| crystal | symmetry | case | functional | remark | result | expt. |
|---|---|---|---|---|---|---|
| Pd2NiSn4 | R-3m, #166 | +4.5% uniaxial strain along [1-100], other dimensions held | HISS | - | D(E) averaged from about 0.2 eV below to about 0.2 eV above E_F 0.286 states/eV per atom; elastic strain energy 17.56 meV/atom; applied uniaxial stress (σ > 0 for tension) 5.984 GPa | - |
| Mn5Ni | P-62m, #189 | - | vdW-DF-cx | doubtful: it includes the strain energy of another functional's geometry | ΔE_f -0.06 eV per atom | - |
| Ca3NiO4 | R-3c, #167 | - | DFT-PBEsol | - | hole eff. mass (directional harmonic avg.) 3.489 m_e; largest atomic spin magnetic moment 1.246 Bohr magnetons | - |
| anatase-type SnO2 | - | on the lattice of ZrO2 | HSE06@PBE | - | calculated E_g^dir 3.244 eV | unstrained SnO2 (rutile, P42/mnm): band gap 3.5 eV |
| NbMnRuGa | F-43m, #216 | - | r2SCAN+rVV10 | - | net magnetic moment μ 0.89 μB per atom | - |
| TaMo | Pm-3m, #221 | - | hybrid DFT (HSE06) | - | volume 16.5 Å³ per atom | - |
| γ-glycine (C2H5NO2) | - | at 1 GPa | HSE06+D3 | - | volume 7.4 Å³ per atom | C2H5NO2 (P32) at ambient pressure: volume 7.80 Å³/atom (173 K, diffraction) |
| RuSi | P6_3/mmc, #194 | - | TM | - | D(E) averaged from about 0.2 eV below to about 0.2 eV above E_F 0.542 states/eV per atom; relative energy vs. the P4/nmm polymorph 152.0 meV/atom | - |
| Ti2Pd2GaSb | Ama2, #40 | at 5 GPa | hybrid DFT (HSE06) | - | calculated energy gap 0.91 eV | - |
| Li2RaGeSe4 | I-42m, #121 | - | DFT-PBEsol | - | G_H 17.09 GPa; Young's modulus (Voigt–Reuss–Hill average) 44.24 GPa; elastic stiffness c11 61.87 GPa; elastic stiffness c12 31.05 GPa; elastic stiffness c13 24.48 GPa | - |
| TiCoNiAl | F-43m, #216 | - | DFT-PBEsol | doubtful | net magnetic moment μ 0.19 μB per atom | - |
| Pb4Sb6S13 | P1, #1 | at 1.5 GPa | rVV10 | - | calculated E_g^dir 0.942 eV | - |